{"compound": "Ru4NbTi", "space_group": "F-43m, no. 216", "system": "on the lattice of TiNbCo4", "method": "vdW-DF-cx", "theoretical band gap [eV]": 0.00}
{"compound": "TaW2Mo2", "space_group": "Cm", "system": "+1.12% shear strain between [010] and [100]", "method": "MS2", "density of states N(E) averaged over approximately EF ± 0.2 eV [states/eV per atom]": 0.408}
{"compound": "HfSSe", "space_group": "P3m1", "system": "-3% biaxial strain in the (0001) plane", "method": "PBE0", "theoretical smallest direct gap [eV]": 2.633}
{"compound": "Cs3Bi2Br9", "space_group": "P-3m1", "system": "+4.5% uniaxial strain along [1-100], other dimensions held", "method": "PET-MAD-S 1.6 (machine-learned potential)", "E_strain [meV per atom]": 3.987, "tension-positive uniaxial stress [GPa]": 0.686}
{"compound": "ordered Sb2S1.5Se1.5", "space_group": "Pm, no. 6", "system": "+0.5% uniaxial strain along [010]", "method": "r2SCAN+D3(BJ)", "hole conductivity effective mass (directional harmonic mean) [m₀]": 0.866}
{"compound": "Al4Cu3Ni5", "space_group": "P3m1, no. 156", "system": "at 15 GPa", "method": "DFT-PBEsol", "density of states N(E) averaged over approximately EF ± 0.4 eV [states/eV per atom]": 0.452}
{"compound": "ordered Co2Hf0.5Zr0.5Si2", "space_group": "C2/m, no. 12", "system": "+1.8% shear strain between [001] and [010]", "method": "DFT-PBE", "density of states N(E) averaged over approximately EF ± 0.2 eV [states/eV per atom]": 0.535, "E_strain [meV per atom]": 1.805, "σ_shear [GPa]": 2.384}
{"compound": "ordered Ge0.75Si0.25", "space_group": "R-3m, no. 166", "system": "+1% biaxial strain in the (0001) plane", "method": "DFT-PBE", "E_strain [meV per atom]": 2.392, "⟨σ∥⟩ (tension positive) [GPa]": 1.610}
{"compound": "MgNaF3", "space_group": "Pnma, no. 62", "experiment": "volume 11.27 Å³/atom (275 K, diffraction)", "method": "DFT (LDA)", "cell volume per atom [Å^3/atom]": 10.7}
{"compound": "InB2Sb3", "space_group": "Imm2, no. 44", "method": "DFT-PBE", "density [g/cm^3]": 6.044, "mean distance to the closest neighbouring atom [Å]": 2.384, "a-axis lattice constant [Å]": 3.940, "b lattice parameter [Å]": 12.04, "unit cell dimension c [Å]": 5.811, "⟨d⟩ from the B site to its 4 NNs [Å]": 2.332}
{"compound": "Tl2Te5", "space_group": "I4/m, no. 87", "method": "DFT (LDA)", "lowest Γ-point phonon frequency excluding acoustic modes (imaginary reported as negative) [1/cm]": 20.23}
{"compound": "LiC12", "space_group": "P6/mmm, no. 191", "method": "rev-vdW-DF2", "ΔEf [eV atom⁻¹]": -0.06}
{"compound": "InGa2P3", "space_group": "P3m1", "system": "-1.2% biaxial strain in the (11-20) plane", "method": "HSE06@PBE", "theoretical smallest direct gap [eV]": 1.603}
{"compound": "SnGe3SSe3", "space_group": "Pm", "system": "at 2 GPa", "method": "rev-vdW-DF2", "hole conductivity effective mass (directional harmonic mean) [m₀]": 0.259}
{"compound": "ordered SrHf0.5Ti0.5O3", "space_group": "Amm2, no. 38", "system": "-3% biaxial strain in the (100) plane", "method": "DFT-r2SCAN", "cell volume per atom [Å^3/atom]": 12.6}
{"compound": "AgScBr4", "space_group": "P2/m, no. 10", "system": "-0.8% uniaxial strain along [001]", "method": "PET-MAD-S 1.6+D3(BJ) (machine-learned potential)", "E_strain [meV per atom]": 0.218, "tension-positive uniaxial stress [GPa]": -0.301}
{"compound": "TaNbP2", "space_group": "Pmm2", "method": "DFT (LDA)", "remark": "doubtful", "mean carrier speed at the Fermi energy [10⁵ m/s]": 3.435}
{"compound": "ordered AlP0.5As0.5", "space_group": "P-4m2, no. 115", "system": "+2% uniaxial strain along [110]", "method": "DFT-PBEsol", "cell volume per atom [Å^3/atom]": 21.8}
{"compound": "Zn2HgSeTe2", "space_group": "P3m1, no. 156", "method": "PET-OMAD-S (machine-learned potential)", "elastic tensor component C44 [GPa]": 16.53, "ν_VRH": 0.326, "vL (polycrystal) [km s⁻¹]": 3.377, "transverse elastic wave velocity in the polycrystal [km s⁻¹]": 1.717, "θD from elastic constants [K]": 188.2}
{"compound": "AlCuAg2", "space_group": "I-4m2, no. 119", "method": "r2SCAN+D3(BJ)", "density of states N(E) averaged over approximately EF ± 0.2 eV [states/eV per atom]": 0.298, "mean carrier speed at the Fermi energy [10⁵ m/s]": 10.71}
{"compound": "ordered HgS0.5Se0.5", "space_group": "R3m, no. 160", "method": "DFT (LDA)", "remark": "doubtful", "G_VRH [GPa]": 14.91, "VRH-averaged elastic modulus E [GPa]": 41.38, "elastic tensor component C11 [GPa]": 86.95, "elastic tensor component C12 [GPa]": 50.91, "elastic tensor component C13 [GPa]": 45.76, "elastic tensor component C33 [GPa]": 95.21}
{"compound": "Sn3BaO4", "space_group": "Cm, no. 8", "method": "rev-vdW-DF2", "electron effective mass m* [m₀]": 0.50}
{"compound": "L12 ZrIr3", "space_group": "Pm-3m", "method": "revPBE", "compression modulus [GPa]": 261}
{"compound": "ScSn3Ge4", "space_group": "Pm-3m", "method": "MACE-MPA-0 (machine-learned potential)", "G_VRH [GPa]": 11.86, "VRH-averaged elastic modulus E [GPa]": 33.34, "elastic tensor component C11 [GPa]": 120.4, "elastic tensor component C12 [GPa]": 28.21, "elastic tensor component C44 [GPa]": 2.39}